First-principles data

Formula	Space group	System	Theory	Remark	Result	measured
Sc5Te8	C2/m	neutral Te vacancy (site 2 of 3), 26-atom supercell, Sc-rich conditions	HSE06	doubtful: it includes the strain energy of another functional's geometry	E_form -1.46 eV	-
SrNi2Ge2(101)	I4/mmm	film 7.6 angstroms in thickness	PBEsol	-	N(E) within ~0.2 eV of EF 0.625 states/eV per atom	-
coldwellite (Pd3Ag2S)	-	neutral Ag on the Pd site, 24 atoms per supercell	BLYP	-	N(E) within ~0.4 eV of EF 0.330 states/eV per atom	-
PdCuZnAl	-	(110)-oriented film, about 11 Å thick, with indium in place of the outermost aluminum	PBEsol	-	electron work function 4.58 eV	-
LaPdSn2	Cmcm	(100) surface, 9.0 Å film	r2SCAN	-	E_surf 0.98 J m⁻²	-
Ba2SiTe4	P21/m	La substituting for Ba (site 2 of 2), 1 in 8	r2SCAN	-	b 7.634 Å; average distance from the dopant site to its 6 nearest neighbors 3.391 Å; per-atom volume change ΔV/V0 -1.936 %	-
Au3AgSn3	R-3	-	vdW-DF3-opt1	doubtful: it includes the strain energy of another functional's geometry	ΔHf -0.09 eV per atom	-
Li4SSe	P4/mmm	N substituting for S, 1 in 4	mBJ	doubtful	calculated largest gap near EF 2.381 eV	-
cinnabar HgTe	-	substitutional Mg impurity at the Hg site, x_Mg = 8.33%	HSE06	-	unit-cell parameter a 4.629 Å; cell length c 10.41 Å; average distance from the dopant site to its 2 nearest neighbors 2.798 Å; per-atom volume change ΔV/V0 -0.500 %	-
KBH4(001)	P42/nmc	film 6.5 angstroms in thickness	PBEsol	-	CBM depth below vacuum 0.84 eV	-
Zn4SnGeSi2As8	P1	-	HSE06	doubtful: it includes the strain energy of another functional's geometry	ΔHf -0.21 eV per atom	-
Sr2La4Sn3O2	I4/mmm	neutral Sr vacancy, 33-atom cell	PBEsol	-	calculated energy separation between the highest filled and lowest empty states 0.000 eV	-
InAl4Sb5	I-4	(100) surface, 4.9 Å film	PET-OMat-S (machine-learned potential)	-	E_surf 0.76 J m⁻²	-
Ti4SiC2Sb(11-20)	P-6m2	film 6.2 angstroms in thickness	optPBE-vdW	doubtful: it includes the strain energy of another functional's geometry	E_surf 1.96 J m⁻²	-
SrCa2Au(110)	P4mm	film 5.3 angstroms in thickness	LDA	doubtful: it includes the strain energy of another functional's geometry	E_surf 0.73 J m⁻²	-
SrAuZnSi2(100)	I-4m2	film 6.4 angstroms in thickness	HSE06	-	electron work function 3.76 eV	-
NaAgCdSe2	P3m1	-	PET-MAD-S 1.6 (machine-learned potential)	-	ΔHf -0.75 eV per atom	-
Au5Cu4	I4/mmm	(001) surface, 3.6 Å film	PBEsol	doubtful	N(E) within ~0.2 eV of EF 0.421 states/eV per atom	-
Sc3Hf4Zr4	Immm	-	r2SCAN+SOC	doubtful: it includes the strain energy of another functional's geometry	ΔHf 0.05 eV per atom	-
Hf3ZrN4	C2/c	-	r2SCAN	-	volume per atom 11.6 A^3/atom	-
VMn2Zn	P4/mmm	-	r2SCAN	doubtful	volume per atom 14.0 A^3/atom	-
CrAsTe	P213	neutral Te on the As site, 24 atoms per supercell	r2SCAN	-	net magnetic moment of the simulation cell (spin only) 24.99 μ_B; maximum local spin moment 3.224 μ_B	-
ilmenite-type ZnTiO3	R-3	Hf substituting for Zn, 25% Hf	r2SCAN	-	net magnetic moment of the simulation cell (spin only) 2 μ_B; maximum local spin moment 0.650 μ_B	-
Hg4TeSO8	P2	-	r2SCAN+D3(BJ)	-	ΔHf -0.88 eV per atom	-
BaZnIn3	I4mm	-	r2SCAN	-	calculated energy band gap 0.00 eV	-
Ag3AsO4	R3c	substitutional P impurity at the O site (1-fold site), 1 of 16 replaced	r2SCAN+rVV10	-	calculated largest gap near EF 0.460 eV; calculated energy separation between the highest filled and lowest empty states 0.000 eV	undoped Ag3AsO4 (P-43n): band gap = 1.6 eV (powder)
Cd3Zn2Se2Te3(11-20)	R3m	film 4.4 angstroms in thickness	HSE06	-	CBM depth below vacuum 3.21 eV	-
ZrSeTe	P63mc	-	mBEEF	doubtful: so small a gap may close between the k-points	calculated energy band gap 0.07 eV	-
HgZnSn2Sb4	I-4	substitutional Fe impurity at the Sn site (site 2 of 2), 1 of 8 replaced	PBEsol	doubtful	substitution energy 1.54 eV	-
ZrRhAs	P31m	neutral H interstitial defect, 27 atoms per supercell	r2SCAN+SOC	-	N(E) within ~0.4 eV of EF 0.453 states/eV per atom	-
Sr3Mg2Cd2La	I4mm	-	PET-MAD-S 1.6 (machine-learned potential)	-	shear sound speed (polycrystalline) 1.874 km s⁻¹; Debye temperature from elastic constants 192.5 K	-
CaRhNiSi2	I-4m2	-	r2SCAN	-	unit-cell parameter a 3.985 Å; cell length c 9.977 Å	-